Computed values

We ran r2SCAN+rVV10 on YPS4 (space group P-1) and found that its bulk elastic modulus is 23 GPa.
When orthorhombic SnPbS₂ (space group Pmc2₁) (start: r²SCAN) is calculated with GW (G₀W₀@r2SCAN), the calculated bandgap energy is 1.4 eV. Experimentally, SnPbS2 (Pnma) has an optical gap of 1.05 eV.
We ran r²SCAN on the (110) surface of cubic Ru₂WLi (space group Fm-3m) and found that its surface energy γ is 2.6 J/m2.
We ran r²SCAN on monoclinic IrScO₄ (space group P2₁/c) and found that its total magnetic moment per atom is 0.0 μB/atom.
We ran r²SCAN on the (110) surface of FeTiTe (space group F-43m) (no spin) and found that its ionization energy is 3.8 eV.
We ran r2SCAN+U on spinel nickel germanate and found that its formation enthalpy is -1.6 eV atom⁻¹.
We ran r²SCAN on tetragonal AlCo₅Sc₂B₂ (space group P4/mbm) and found that its maximum atomic magnetic moment μ_max is 0.49 Bohr magnetons, its Js is 0.03 T and its modulus of the electron spin polarization P(EF) is 3 %.
We ran PBEsol on YCr2B6 (space group Immm) and found that its bulk elastic modulus is 246 GPa.
When the (130) surface of V3Si2O8 (space group Cmce) is calculated with r²SCAN (remark: may be polar), the surface energy γ is 1.7 J/m2.
When monoclinic magnesium pyroborate is calculated with diffusion Monte Carlo on cohesion (with LDA's fixed nodes, against r2SCAN), the ΔE_coh (DMC − DFT) is -0.07 eV atom⁻¹.
When the (110) surface of cubic BiAgMg (space group F-43m) is calculated with r2SCAN+rVV10, the vacuum work function is 4.1 eV.
When monoclinic Ta₂Ti₃C₅ (space group C2/m) is calculated with r²SCAN, the bulk elastic modulus is 292 GPa.
We ran r²SCAN on LaAc3 (space group P63/mmc) (remark: the magnetic order is undecided) and found that its maximum atomic magnetic moment μ_max is 0.32 Bohr magnetons, its Js is 0.09 T, its modulus of the electron spin polarization P(EF) is 9 % and its lowest energy among non-FM spin configurations, referenced to FM is 2 meV per magnetic atom.
We ran r²SCAN on Mn2Pd3 (space group I4/mmm) and found that its formation enthalpy is -0.5 eV atom⁻¹.
We ran HSE06 on monoclinic TiHoO₃Cl (space group C2/m) (remark: 4f levels left out) and found that its calculated bandgap energy is 4.9 eV.
When orthorhombic MgSr₃O₄ (space group Amm2) is calculated with the RPA on formation and cohesion (on r2SCAN's orbitals), the E_coh (RPA) is 4.84 eV atom⁻¹ and the energy of formation from the elements within the RPA is -2.86 eV atom⁻¹.
When hexagonal Ir₃Fe (space group P-6m2) is calculated with r²SCAN, the maximum atomic magnetic moment μ_max is 3.08 Bohr magnetons, the Js is 0.00 T, the modulus of the electron spin polarization P(EF) is 0.00 % and the lowest energy among non-FM spin configurations, referenced to FM is -40.3 meV per magnetic atom.
When Ni9O10 (space group P-1) is calculated with r²SCAN, the maximum atomic magnetic moment μ_max is 1.58 Bohr magnetons, the Js is 0.00 T and the lowest energy among non-FM spin configurations, referenced to FM is -120 meV per magnetic atom.
When orthorhombic AlCo₆Fe₅ (space group Immm) is calculated with r²SCAN, the V/N is 11 Å3/atom.
We ran G₀W₀@r2SCAN (with r2SCAN's spin-orbit coupling added) on C12TeF10 (space group P21) and found that its calculated G0W0+SOC direct band gap is 5.38 eV and its calculated G₀W₀+SOC gap difference Eg(direct) − Eg(fundamental) is 0.00 eV.
When orthorhombic caesium sulfate is calculated with r²SCAN, the ρ_calc is 4.23 g cm⁻³, the formation energy ΔEcp relative to the most competing phases is -209 meV/atom and the E_coh is 4.28 eV atom⁻¹. In the lab, it shows a density of 4.24 g/cm³ (288 to 298 K).
We ran r2SCAN+rVV10 on the (01-15) surface of rhombohedral strontium orthoarsenate (Sr₃(AsO₄)₂) (space group R-3m) and found that its surface energy γ is 0.9 J/m2.
When orthorhombic SnLi₄Se₄ (space group Pnma) is calculated with G₀W₀@r2SCAN, the calculated difference between the direct and fundamental G0W0 band gaps without excitonic effects is 0.05 eV.
When hexagonal V₂Ti (space group P6/mmm) is calculated with r²SCAN, the calculated bandgap energy is 0.0 eV.
When monoclinic Mn₅C₂ (space group C2/c) is calculated with PBEsol+DMFT at 600 K with a fixed double counting, paramagnetic, the energy gap from paramagnetic DMFT is 0.0 eV, the largest unscreened (instantaneous) local moment along one axis within DMFT is 2.82 Bohr magnetons and the long-lived local magnetic moment (DMFT) is 2.14 Bohr magnetons.
We ran r²SCAN on cupromolybdite (Mo₂Cu₃O₉) and found that its maximum atomic magnetic moment μ_max is 0.68 Bohr magnetons, its Js is 0.00 T and its lowest energy among non-FM spin configurations, referenced to FM is -17 meV per magnetic atom. As measured, Mo2Cu3O9 (Pnma) has an ordered moment of 0.74 μB (for Cu, the largest of the copper sites' moments, at 1.6 K, by neutron diffraction, on a powder).
When orthorhombic rubidium tetrafluoroferrate(III) (RbFeF₄) (space group Pmmn) is calculated with r2SCAN+U, the formation enthalpy is -2.8 eV atom⁻¹.
When the (110) surface of rock-salt GeSe (space group Fm-3m) is calculated with r²SCAN (remark: perhaps lowered by a distortion), the surface energy γ is 0.2 J/m2.
We ran AFQMC on cohesion (against r2SCAN) on orthorhombic GaCuSeS (space group I2₁2₁2₁) and found that its AFQMC correction to E_coh is 0.05 eV atom⁻¹.
When orthorhombic tetraindium tritelluride (In₄Te₃) (space group Pnnm) is calculated with HSE06, the calculated bandgap energy is 0.5 eV. In the lab, it shows a band gap of 0.48 eV.
We ran r²SCAN on NpNbO4 (space group C2/c) and found that its calculated bandgap energy is 0.8 eV.
When spinel cobalt chromite (space group Fd-3m) is calculated with r²SCAN, the ρ_calc is 5.24 g cm⁻³, the formation energy ΔEcp relative to the most competing phases is -42 meV/atom and the E_coh is 5.42 eV atom⁻¹. When it is measured, the density is 5.14 g/cm³ (298 K).